Simulation summary

rev-vdW-DF2 predicts that the Nb (111) surface [Im3̄m] (t_film = 4.8 Å) (remark: doubtful: it includes the strain energy of another functional's geometry) has a surface energy γ of 2.7 J/m2. When Nb (Im-3m) is measured, the mean surface energy is 2.1 J/m² (high temperature, near melting point).

PET-OMat-S (machine-learned potential) gives the V_N⁰ defect (site 1 of 3) in ordered Sc₀.₇₅In₀.₂₅N [Fmmm] (32-atom supercell, elemental reference states) an E_f of 2.2 eV.

GGA-PBEsol predicts that the (010) surface of PdSeS [P21/c] (5.7 Å film) has an E_vac − E_VBM of 5.2 eV.

GGA-PBE predicts that the orthorhombic LaTaO₄ (010) surface (t_film = 7.5 Å) has a calculated electronic band gap of 3.3 eV.

PBE+D3(BJ) predicts that the orthorhombic ZnSiN₂ (010) surface (t_film = 15.8 Å) (remark: doubtful: it includes the strain energy of another functional's geometry) has a surface energy γ of 2.5 J/m2.

GGA-PBE gives an isolated sheet of WS₂ [P6₃/mmc] (1L) a CBM depth below vacuum of 3.6 eV. In the lab, WS2 (R3m) shows an electron affinity of 3.62 eV (film, 1 layer, inverse photoemission with UPS).

GGA-PBEsol predicts that the LaYS₃ (112̄0) surface [P3m1] (t_film = 4.5 Å) has a CBM depth below vacuum of 2.9 eV.

PBEsol0 gives BiSb₃S₆ [Cm] a calculated electronic band gap of 1.4 eV.

LAK gives the C40 CrSi₂ (0001) surface (t_film = 6.3 Å) (remark: doubtful: it includes the strain energy of another functional's geometry) a surface energy γ of 1.9 J/m2.

PBE+U gives an isolated sheet of Cr₂O₂BrCl a largest local spin magnetic moment μ_spin of 2.952 Bohr magnetons.

GGA-PBEsol gives HfZr₂N₃ [Immm] an a of 3.205 Å, a lattice parameter b of 4.531 Å, a lattice parameter c of 9.627 Å, a mass per unit volume of 9.573 g cm⁻³, an average distance from each atom to its closest neighbor of 2.250 Å and a minimum distance between any two atoms of 2.233 Å.

PBE0@PBE predicts that a sheet of SnGeS4 [P2/m] (3 layers) has a calculated direct gap Eg,dir of 2.517 eV.